First-principles data

Crystal; Symmetry; Case; Functional; Remark; Result; experiment
Ga4NP2Sb; No. 115; -; DFT-PBEsol; -; "DOS within ~0.2 eV of E_F 0.123 states/eV per atom; Voigt–Reuss–Hill shear modulus 38.36 GPa; VRH-averaged elastic modulus E 100.2 GPa; C11 131.1 GPa; C12 69.06 GPa; C13 65.83 GPa"; -
MgZn3Si4O12; C2; -; SevenNet-0 (machine-learned potential); -; heat of formation -2.41 eV atom⁻¹; -
CsZnTlF4; No. 107; +3% strain along [001], no Poisson relaxation; DFT-r2SCAN; -; "average nearest-neighbor distance ⟨d_NN⟩ 2.264 angstrom; minimum first-shell coordination distance d_min of Tl 2.779 angstrom; longest center-to-vertex distance in the Tl coordination polyhedron 2.957 angstrom"; -
YTeBr; No. 59; -; DFT (LDA); -; minimum optical phonon frequency ω_min at the Γ point (imaginary modes negative) 48.32 cm^-1; -
CsRbLa2O4; P-6m2; +3% biaxial strain in the (0001) plane; SevenNet-0 (machine-learned potential); -; mean atomic volume 21.7 Å³/atom; -
TiMoReS6; Cm; -; HISS; -; calculated electronic band gap 0.00 eV; -
La2PdCu; P4/mmm; -; optB88-vdW; -; minimum optical phonon frequency ω_min at the Γ point (imaginary modes negative) 47.90 cm^-1; -
orthorhombic ZnSiN2; No. 33; (001) plane strained biaxially by -0.5%; DFT-r2SCAN; without LO-TO splitting; top zone-centre optical mode 951 cm^-1; -
SrYZn; No. 139; -; BEEF-vdW; -; DOS within ~0.2 eV of E_F 1.599 states/eV per atom; -
HfTaNbMo3; Cmm2; on the lattice of TiTaNbMo3; DFT-r2SCAN; -; "DOS within ~0.2 eV of E_F 0.821 states/eV per atom; Drude plasma energy ħω_p averaged over directions 7.293 eV; orientation-averaged ρλ product 6.543 10⁻¹⁶ Ω m²"; -
Ni2PtMn; No. 123; -; DFT-PBEsol; -; "DOS within ~0.2 eV of E_F 1.035 states/eV per atom; mean magnitude of the group velocity on the Fermi surface 2.746 10⁵ m/s; spin polarization near E_F 17.60 %; Voigt–Reuss–Hill shear modulus 105.7 GPa; VRH-averaged elastic modulus E 272.6 GPa; C11 307.4 GPa"; -
LiThNSe; No. 166; +4.5% shear deformation between [11-20] and [1-100]; PBE0-1/3; -; "calculated direct gap E_g,dir 4.147 eV; elastic strain energy 5.568 meV atom⁻¹; τ_shear 2.097 GPa"; -
In3Ga2P2Sb3; No. 160; ε_[0001] = -0.5%, uniaxial; DFT-PBEsol; -; "elastic strain energy 0.203 meV atom⁻¹; axial stress under uniaxial loading (tensile positive) -0.455 GPa"; -
LaPdNi4; No. 65; -; MVS; -; magnetic moment per atom 0.29 μ_B/atom; -
Ti3Se; No. 63; -; DFT-PBEsol; -; heat of formation -0.71 eV atom⁻¹; -
Sn5PbAs6; No. 8; -; PET-MAD-S 1.6+D3(BJ) (machine-learned potential); without LO-TO splitting; top zone-centre optical mode 234 cm^-1; -
YPdAu4; No. 160; -; DFT-PBEsol; -; heat of formation -0.54 eV atom⁻¹; -
GaAl4P5; No. 82; +1.6% (001) biaxial strain, out-of-plane dimension fixed; BEEF-vdW; -; "elastic strain energy 5.937 meV atom⁻¹; mean in-plane normal stress in the tension-positive convention 2.800 GPa"; -
Rb3KTe2; No. 115; -; DFT-PBEsol; -; "minimum optical phonon frequency ω_min at the Γ point (imaginary modes negative) 47.52 cm^-1; relative permittivity ε_r (electronic contribution, averaged over directions) 3.526; n_∞ (orientational average) 1.878"; -
LaFe2Ge2; I4/mmm; -; DFT-PBEsol; -; DOS within ~0.2 eV of E_F 0.839 states/eV per atom; -
Ru3CuAl4; No. 123; -; AM05; -; DOS within ~0.2 eV of E_F 0.355 states/eV per atom; -
In2O3; No. 148; +1.5% shear deformation between [11-20] and [1-100]; DFT-r2SCAN; without LO-TO splitting; top zone-centre optical mode 611 cm^-1; unstrained In2O3 (cubic bixbyite, Ia-3): highest zone-centre phonon 628 cm⁻¹ (powder, 300 K, Raman scattering)
ZrMn2O6; No. 162; at 2.5 GPa; MACE-MPA-0 (machine-learned potential); "not the ground state; without LO-TO splitting"; top zone-centre optical mode 691 cm^-1; -
YScPd2; No. 225; -; vdW-DF3-opt2; without LO-TO splitting; top zone-centre optical mode 204 cm^-1; -